First-principles data

HSE06 predicts that Ga₂ZnY₉ (Cmmm, #65) has a volume of 28.6 Å³/atom.
MACE-MPA-0 (machine-learned potential) predicts that Mo3S4 (R-3) has a formation energy of -0.69 eV/atom.
DSH gives AlInSb₂ (P3m1, #156) a calculated smallest direct gap of 0.993 eV.
HSE06 gives Ir₄MnGe₆ (I-42m, #121) (keeping the MnCo₄Ge₆ lattice) a density of states within about 0.4 eV of the Fermi level of 0.116 states/eV per atom, a spin polarisation near the Fermi level of -8.99 % and a largest spin moment on one atom of 4.454 μB.
rev-vdW-DF2 gives Pt₂SnS₃Se₃ (Cm, #8) a calculated smallest direct gap of 0.722 eV.
As measured, C28H18N2O2 (P21/c) has an optical gap of 1.7 eV (film, UV-vis absorption edge). r²SCAN+D3(BJ) predicts that C28H18N2O2 (P21/c) (at 3 GPa) has a calculated smallest direct gap of 0.267 eV.
MACE-MPA-0 (machine-learned potential) gives Y3P2 (R-3m) a lowest optical phonon at the zone centre (negative if imaginary) of 84.56 cm⁻¹.
vdW-DF-cx predicts that In₂Lu₆N (Fm-3m, #225) has a formation energy of -0.71 eV/atom.
r²SCAN+rVV10 predicts that Mo₄S₃ (R-3m, #166) has a volume of 15.9 Å³/atom.
r2SCAN gives RuCoCaGe₂ (I-4m2, #119) a density of states within about 0.2 eV of the Fermi level of 0.548 states/eV per atom.
EAM (force field) gives Al₄Co₅Ti₃ (Pmm2, #25) (remark: doubtful: it relaxed to a cell whose proportions differ from the given one's by over 8%) a volume of 14.5 Å³/atom.
r2SCAN predicts that Ag2Cr3TaS8 (R-3m) (spins up-up-down) (remark: doubtful: so small a gap may close between the k-points) has a calculated band gap of 0.02 eV.
BEEF-vdW gives VTe2 (P63mc) (remark: doubtful) a net magnetic moment of 0.40 μB/atom.
PBEsol+SOC gives Cu₂Au₃Ba (P6/mmm, #191) a density of states within about 0.2 eV of the Fermi level of 0.471 states/eV per atom.
SevenNet-0 (machine-learned potential) gives Ti₂MgC (R3m, #160) an elastic constant C44 of 23.67 GPa and a Poisson's ratio (Hill average) of 0.305.
MACE-MPA-0 (machine-learned potential) gives Cu₃Pd₅ (P4/mmm, #123) (keeping the Au₅Cu₃ lattice) a bulk modulus of 79 GPa.